{"formula": "BiSbS3", "sg": "P21/m", "xc": "PBE+D3(BJ)", "shear modulus (Hill average) [GPa]": 21.12, "Young's modulus (Hill average) [GPa]": 52.16, "Poisson's ratio (Hill average)": 0.235}
{"formula": "BaHF", "sg": "F-43m", "xc": "PBEsol", "shear modulus (Hill average) [GPa]": 23.44, "Young's modulus (Hill average) [GPa]": 60.02, "elastic constant C11 [GPa]": 73.12, "elastic constant C12 [GPa]": 31.84, "elastic constant C44 [GPa]": 25.51}
{"formula": "GaSc2N3", "sg": "P-3m1", "xc": "PET-MAD-S 1.6+D3(BJ) (machine-learned potential)", "shear modulus (Hill average) [GPa]": 130.6, "Young's modulus (Hill average) [GPa]": 328.4, "elastic constant C11 [GPa]": 446.3, "elastic constant C12 [GPa]": 138.4, "elastic constant C13 [GPa]": 105.5, "elastic constant C33 [GPa]": 439.8}
{"formula": "Mn2FeCuSb2", "sg": "R3m", "xc": "PET-OMat-S (machine-learned potential)", "shear modulus (Hill average) [GPa]": 40.00, "Young's modulus (Hill average) [GPa]": 104.5, "elastic constant C11 [GPa]": 145.3, "elastic constant C12 [GPa]": 67.54, "elastic constant C13 [GPa]": 59.64, "elastic constant C33 [GPa]": 145.2}
{"formula": "delafossite CuGaO2", "sg": "R-3m", "xc": "PBEsol", "shear modulus (Hill average) [GPa]": 62.49, "Young's modulus (Hill average) [GPa]": 166.7, "elastic constant C11 [GPa]": 243.8, "elastic constant C12 [GPa]": 86.85, "elastic constant C13 [GPa]": 108.1}
{"formula": "In2Ga2AsSb3", "sg": "Pmm2", "xc": "PET-OMat-S (machine-learned potential)", "shear modulus (Hill average) [GPa]": 22.60, "Young's modulus (Hill average) [GPa]": 57.43, "Poisson's ratio (Hill average)": 0.271, "Vickers hardness (empirical estimate) [GPa]": 3.413, "longitudinal speed of sound in a polycrystal [km/s]": 3.671, "transverse speed of sound in a polycrystal [km/s]": 2.059}
{"formula": "Pb4SeTe3", "sg": "P4/mmm", "xc": "PET-OMat-S (machine-learned potential)", "shear modulus (Hill average) [GPa]": 18.25, "Young's modulus (Hill average) [GPa]": 46.73, "elastic constant C11 [GPa]": 60.66, "elastic constant C12 [GPa]": 38.62, "elastic constant C13 [GPa]": 7.89, "elastic constant C33 [GPa]": 89.22}
{"formula": "Mg2SnGeO6", "sg": "R3", "xc": "SevenNet-l3i5 (machine-learned potential)", "shear modulus (Hill average) [GPa]": 79.02, "Young's modulus (Hill average) [GPa]": 201.7, "elastic constant C11 [GPa]": 296.1, "elastic constant C12 [GPa]": 122.7, "elastic constant C13 [GPa]": 74.32, "elastic constant C33 [GPa]": 236.2}
{"formula": "Sn2GeSiO8", "sg": "P2/m", "xc": "MACE-MPA-0 (machine-learned potential)", "shear modulus (Hill average) [GPa]": 113.2, "Young's modulus (Hill average) [GPa]": 286.5, "Poisson's ratio (Hill average)": 0.266, "longitudinal speed of sound in a polycrystal [km/s]": 7.659, "transverse speed of sound in a polycrystal [km/s]": 4.327, "elastic Debye temperature [K]": 650.8}
{"formula": "Bi2ScAlO6", "sg": "P4/mmm", "xc": "MACE-MPA-0 (machine-learned potential)", "shear modulus (Hill average) [GPa]": 86.76, "Young's modulus (Hill average) [GPa]": 220.7, "elastic constant C11 [GPa]": 283.3, "elastic constant C12 [GPa]": 100.2, "elastic constant C13 [GPa]": 100.7, "elastic constant C33 [GPa]": 281.9}
{"formula": "GeSnS3Se", "sg": "P3m1", "xc": "rVV10", "shear modulus (Hill average) [GPa]": 19.81, "Young's modulus (Hill average) [GPa]": 50.45, "elastic constant C11 [GPa]": 111.1, "elastic constant C12 [GPa]": 38.41, "elastic constant C13 [GPa]": 16.68, "elastic constant C33 [GPa]": 33.67}
{"formula": "ZrNbF6", "sg": "Fm-3m", "xc": "MACE-MPA-0 (machine-learned potential)", "shear modulus (Hill average) [GPa]": 21.82, "Young's modulus (Hill average) [GPa]": 59.83, "elastic constant C11 [GPa]": 192.9, "elastic constant C12 [GPa]": 19.72, "elastic constant C44 [GPa]": 4.06, "highest zone-centre vibration of the computed cell [cm⁻¹]": 475.1}
{"formula": "Pb3SeTe2", "sg": "P-6m2", "case": "on the lattice of Ca3SeTe2", "xc": "PBEsol", "shear modulus (Hill average) [GPa]": 23.34, "Young's modulus (Hill average) [GPa]": 62.57, "elastic constant C11 [GPa]": 78.28, "elastic constant C12 [GPa]": 53.19, "elastic constant C13 [GPa]": 56.68}
{"formula": "Hf3NbC4", "sg": "Pm-3m", "xc": "PET-OMat-S (machine-learned potential)", "shear modulus (Hill average) [GPa]": 180.0, "Young's modulus (Hill average) [GPa]": 433.6, "elastic constant C11 [GPa]": 524.9, "elastic constant C12 [GPa]": 104.5, "elastic constant C44 [GPa]": 162.2}
{"formula": "Ta2NbP3", "sg": "P-6", "xc": "PET-OMat-S (machine-learned potential)", "shear modulus (Hill average) [GPa]": 36.54, "Young's modulus (Hill average) [GPa]": 101.7, "elastic constant C11 [GPa]": 180.2, "elastic constant C12 [GPa]": 153.8, "elastic constant C13 [GPa]": 116.0, "elastic constant C33 [GPa]": 275.5}
{"formula": "Ni2TiO4", "sg": "Fd-3m", "xc": "PET-OMat-S (machine-learned potential)", "shear modulus (Hill average) [GPa]": 74.63, "Young's modulus (Hill average) [GPa]": 196.5, "elastic constant C11 [GPa]": 261.2, "elastic constant C12 [GPa]": 137.0, "elastic constant C44 [GPa]": 84.38, "Poisson's ratio (Hill average)": 0.316}
{"formula": "SrCaHf2O6", "sg": "Fm-3m", "xc": "PBEsol", "shear modulus (Hill average) [GPa]": 99.15, "Young's modulus (Hill average) [GPa]": 249.6, "elastic constant C11 [GPa]": 371.5, "elastic constant C12 [GPa]": 72.74, "elastic constant C44 [GPa]": 74.93}
{"formula": "In2PAs", "sg": "Ima2", "xc": "PET-OMAD-S (machine-learned potential)", "shear modulus (Hill average) [GPa]": 28.16, "Young's modulus (Hill average) [GPa]": 72.88, "highest zone-centre vibration of the computed cell [cm⁻¹]": 311.7, "energy relative to the R3m order [meV/atom]": -0.785, "Poisson's ratio (Hill average)": 0.294, "Vickers hardness (empirical estimate) [GPa]": 4.253}
{"formula": "MgSn3O4", "sg": "Cm", "xc": "PBE", "shear modulus (Hill average) [GPa]": 17.85, "Young's modulus (Hill average) [GPa]": 44.12, "Poisson's ratio (Hill average)": 0.236, "longitudinal speed of sound in a polycrystal [km/s]": 3.191, "transverse speed of sound in a polycrystal [km/s]": 1.876}
{"formula": "KIn2Ga", "sg": "F-43m", "xc": "PBEsol", "shear modulus (Hill average) [GPa]": 2.48, "Young's modulus (Hill average) [GPa]": 7.25, "elastic constant C11 [GPa]": 39.24, "elastic constant C12 [GPa]": 25.63, "elastic constant C44 [GPa]": 1.06, "Poisson's ratio (Hill average)": 0.460}
{"formula": "Ru3Mo2NiCu2", "sg": "C222", "xc": "PET-OMat-S (machine-learned potential)", "shear modulus (Hill average) [GPa]": 65.24, "Young's modulus (Hill average) [GPa]": 179.1, "Poisson's ratio (Hill average)": 0.372, "longitudinal speed of sound in a polycrystal [km/s]": 5.521, "transverse speed of sound in a polycrystal [km/s]": 2.490, "elastic Debye temperature [K]": 351.7}
{"formula": "cubic RbCdF3", "sg": "Pm-3m", "observed": "shear modulus = 25.7 GPa (cubic perovskite, 298 K, Hill average of single-crystal elastic constants, ultrasonic pulse), C11 = 109.6 GPa, C12 = 37.3 GPa, C44 = 20.4 GPa", "xc": "SevenNet-0 (machine-learned potential)", "shear modulus (Hill average) [GPa]": 22.15, "Young's modulus (Hill average) [GPa]": 58.47, "elastic constant C11 [GPa]": 98.91, "elastic constant C12 [GPa]": 31.60, "elastic constant C44 [GPa]": 16.64, "highest zone-centre vibration of the computed cell [cm⁻¹]": 453.0}
{"formula": "ScInAlN3", "sg": "Cm", "xc": "PET-OMAD-S (machine-learned potential)", "shear modulus (Hill average) [GPa]": 55.35, "Young's modulus (Hill average) [GPa]": 148.1}
{"formula": "CoCu3", "sg": "R-3m", "xc": "EAM (force field)", "shear modulus (Hill average) [GPa]": 53.68, "Young's modulus (Hill average) [GPa]": 142.1, "elastic constant C11 [GPa]": 233.8, "elastic constant C12 [GPa]": 99.88, "elastic constant C13 [GPa]": 75.72, "elastic constant C33 [GPa]": 238.9}
{"formula": "CsCrS2", "sg": "R-3m", "xc": "MACE-MPA-0 (machine-learned potential)", "shear modulus (Hill average) [GPa]": 30.29, "Young's modulus (Hill average) [GPa]": 75.67, "elastic constant C11 [GPa]": 98.49, "elastic constant C12 [GPa]": 30.76, "elastic constant C13 [GPa]": 25.37, "elastic constant C33 [GPa]": 93.32}
{"formula": "InBNAs", "sg": "P3m1", "xc": "LDA", "shear modulus (Hill average) [GPa]": 70.07, "Young's modulus (Hill average) [GPa]": 177.6, "elastic constant C11 [GPa]": 235.7, "elastic constant C12 [GPa]": 71.50, "elastic constant C13 [GPa]": 50.39, "elastic constant C33 [GPa]": 337.9}
{"formula": "In2AsSb", "sg": "P3m1", "xc": "PET-OMat-S (machine-learned potential)", "shear modulus (Hill average) [GPa]": 20.18, "Young's modulus (Hill average) [GPa]": 52.27, "elastic constant C11 [GPa]": 70.41, "elastic constant C12 [GPa]": 32.14, "elastic constant C13 [GPa]": 22.23, "elastic constant C33 [GPa]": 88.77}
{"formula": "Li2ScTaCo4", "sg": "R-3m", "xc": "MACE-MPA-0 (machine-learned potential)", "shear modulus (Hill average) [GPa]": 52.85, "Young's modulus (Hill average) [GPa]": 140.0, "elastic constant C11 [GPa]": 218.9, "elastic constant C12 [GPa]": 98.23, "elastic constant C13 [GPa]": 83.59, "elastic constant C33 [GPa]": 229.6}
{"formula": "In2GeSiO7", "sg": "Cm", "xc": "SevenNet-0 (machine-learned potential)", "shear modulus (Hill average) [GPa]": 48.08, "Young's modulus (Hill average) [GPa]": 128.8, "Poisson's ratio (Hill average)": 0.340, "longitudinal speed of sound in a polycrystal [km/s]": 6.193, "transverse speed of sound in a polycrystal [km/s]": 3.051, "elastic Debye temperature [K]": 434.6}
{"formula": "Hf2ZrCN2", "sg": "I4/mmm", "xc": "PET-OMat-S (machine-learned potential)", "shear modulus (Hill average) [GPa]": 157.7, "Young's modulus (Hill average) [GPa]": 388.5, "elastic constant C11 [GPa]": 446.0, "elastic constant C12 [GPa]": 171.8, "elastic constant C13 [GPa]": 109.9, "elastic constant C33 [GPa]": 494.7}
{"formula": "LiCuZr4S8", "sg": "F-43m", "xc": "SevenNet-l3i5 (machine-learned potential)", "shear modulus (Hill average) [GPa]": 18.68, "Young's modulus (Hill average) [GPa]": 51.72, "elastic constant C11 [GPa]": 94.62, "elastic constant C12 [GPa]": 64.37, "elastic constant C44 [GPa]": 21.52}
{"formula": "CrFeCo2P2", "sg": "P-62m", "xc": "PET-OMat-S (machine-learned potential)", "shear modulus (Hill average) [GPa]": 107.7, "Young's modulus (Hill average) [GPa]": 270.6, "elastic constant C11 [GPa]": 324.0, "elastic constant C12 [GPa]": 112.2, "elastic constant C13 [GPa]": 119.1, "elastic constant C33 [GPa]": 322.1}